CaAl2Si2O8 (space group P-3) by rigid-ion Morse (force field) -> cell volume per atom 12.4 Å³ per atom; vs measured: CaAl2Si2O8 (P-1): volume 12.87 Å³/atom (diffraction)